## O3SbTl (R-3)
rev-vdW-DF2 results
V/N: 18.1 Å³ per atom
observed: O3SbTl (P6322): volume = 17.40 Å³/atom (diffraction)

## calcium yttrium oxide (Ca6Y2O9) (P-3m1)
r²SCAN results
V/N: 13.9 Å³ per atom

## Ag2Al4AsPS4 (Pmc21)
r²SCAN results
V/N: 21.4 Å³ per atom

## BiLi5MgO16Sn5 (C2221)
r²SCAN results
V/N: 12.0 Å³ per atom

## S4Se3Ta17 (P4/nmm)
r2SCAN+rVV10 results
V/N: 17.7 Å³ per atom

## CoGeO4 (P-421m)
r²SCAN results
V/N: 8.9 Å³ per atom

## wolframite NiO4W
r2SCAN+rVV10 results
V/N: 10.5 Å³ per atom
observed: volume = 10.65 Å³/atom (diffraction)

## Ag3NO3Se (R3c)
HSE06 results
V/N: 15.7 Å³ per atom